Simulation summary

Task: estimate the PET-MAD-S 1.6 (machine-learned potential) result for wurtzite gallium monoarsenide.
Answer: shear modulus (Hill average) 40.24 GPa, Young's modulus (Hill average) 99.66 GPa, elastic constant C11 122.2 GPa, elastic constant C12 40.99 GPa, elastic constant C13 25.63 GPa and elastic constant C33 142.4 GPa
Experiment gives GaAs (F-43m) a Young's modulus of 119 GPa (single crystal). Experiment gives GaAs (phase not stated) a shear modulus of 46.6 GPa (isotropic average).

Task: estimate the HSE06 result for the (010) facet of RhSc₂GeSi (space group No. 12) (8.0 Å thick) (remark: doubtful: it includes the strain energy of another functional's geometry).
Answer: surface energy 2.05 J/m2

Task: estimate the HSE06 result for neutral V_Mg (next to 4 Mg and 12 Zn) in GaZn₈Mg₃ (space group No. 8) (supercell of 36 atoms).
Answer: density of states within about 0.4 eV of the Fermi level 0.250 states/eV per atom

Task: estimate the r2SCAN result for ZnPd₅Ti₄ (space group No. 123).
Answer: density of states within about 0.4 eV of the Fermi level 0.978 states/eV per atom

Q: What does HLE16 give for Cr_Mg in antifluorite dimagnesium germanide (substitution level 1/32)?
A: The net spin moment of the cell is 3.999 μB and the largest spin moment on one atom is 4.311 μB.

Q: What does PET-OMat-S (machine-learned potential) give for Ge substituting for Sb (site 1 of 3) in Ga4AlSb5 (space group I-4m2) (1 in 15)?
A: The substitution energy is 0.44 eV.

Task: estimate the PBEsol+DMFT result for substitutional vanadium on the Ag site in chalcopyrite silver aluminium diselenide (space group No. 122) (dopant: V, 25%).
Answer: largest lasting moment of a d shell in the paramagnet 3.813 μB and largest instantaneous moment of a d shell 3.870 μB

Q: What does optB88-vdW give for Pd₉MnCa₂ (space group No. 123)?
A: The density of states within about 0.4 eV of the Fermi level is 0.786 states/eV per atom, the spin polarisation near the Fermi level is -2.25 % and the largest spin moment on one atom is 3.853 μB.

Q: What does r2SCAN give for the (111) facet of WFr₂Br₆ (space group No. 225) (18.5 Å thick)?
A: The surface energy is 0.09 J/m2.

Task: estimate the MS0 result for the (010) facet of Hf₂YCa₃As₆ (space group No. 12) (5.9 Å thick).
Answer: work function 4.33 eV

Task: estimate the r2SCAN result for Fe10Si (space group C2/m).
Answer: energy of formation -0.10 eV/atom

Q: What does r2SCAN give for LaSrNSe (space group No. 29)?
A: The volume is 26.7 Å³/atom.

Task: estimate the PBEsol+SOC result for Gd_Ta in orthorhombic lanthanum orthotantalate (substitution level 1/4).
Answer: computed widest gap near the Fermi level 2.915 eV and computed gap between filled and empty levels 2.915 eV

Q: What does HSE06 give for neutral Pd_In in In₃CuPd₂La₃ (space group No. 157) (27-atom supercell, elemental reference states) (remark: doubtful: it includes the strain energy of another functional's geometry)?
A: The defect formation energy is 0.00 eV.

Task: estimate the LDA result for neutral Znᵢ in ordered Cd₀.₅Zn₀.₅Te (space group No. 156) (36-atom supercell, elemental reference states) (remark: doubtful: it includes the strain energy of another functional's geometry).
Answer: defect formation energy 1.46 eV

Task: estimate the r2SCAN result for the (11-20) surface of CsRbPtC2 (space group P3m1) (5.5 Å film).
Answer: electron affinity 0.34 eV

Task: estimate the r2SCAN result for a neutral Pd-on-Ag antisite in ZrPd5Ag2 (space group I4/mmm) (32-atom cell).
Answer: mean outward shift of the defect site's first shell of neighbours -0.017 Å and largest shift of a host atom 0.022 Å

Q: What does r²SCAN+rVV10 give for a sheet of 2H-WS2 (space group P63/mmc) (3 layers)?
A: The ionization energy is 5.37 eV.
Experimentally, WS2 (R3m) has an ionisation energy of 5.74 eV (film, 1 layer).

Task: estimate the PBEsol result for neutral V_Nb (next to 12 Co, 1 Nb and 3 Ta) in Co₈WNb₂Ta (space group No. 156) (36-atom supercell, elemental reference states) (remark: doubtful: the cells may be in different spin or electronic states, so their differences needn't come from the stated change).
Answer: defect formation energy 2.87 eV

Q: What does r2SCAN give for the (101̄0) facet of AuV₆ (space group No. 148) (9.7 Å thick)?
A: The surface energy is 2.51 J/m2.

Task: estimate the LDA result for the (11-20) surface of Zr4C2TeSe (space group P-6m2) (6.9 Å film) (remark: doubtful: it includes the strain energy of another functional's geometry).
Answer: surface energy 2.12 J/m2

Task: estimate the r2SCAN result for the (101̄0) facet of Ga₂Pd₂ScLa (space group No. 164) (7.7 Å thick).
Answer: mean distance to the nearest neighbour 2.614 Å, distance between the film's outermost nuclei 6.003 Å and shortest distance between two atoms 2.439 Å

Q: What does HISS+SOC give for the (100) facet of ordered AlP₀.₄As₀.₆ (space group No. 5) (17.7 Å thick)?
A: The electron affinity is 4.47 eV.

Task: estimate the r2SCAN result for BiYO₂F₂ (space group No. 115).
Answer: computed widest gap near the Fermi level 2.605 eV and computed gap between filled and empty levels 2.605 eV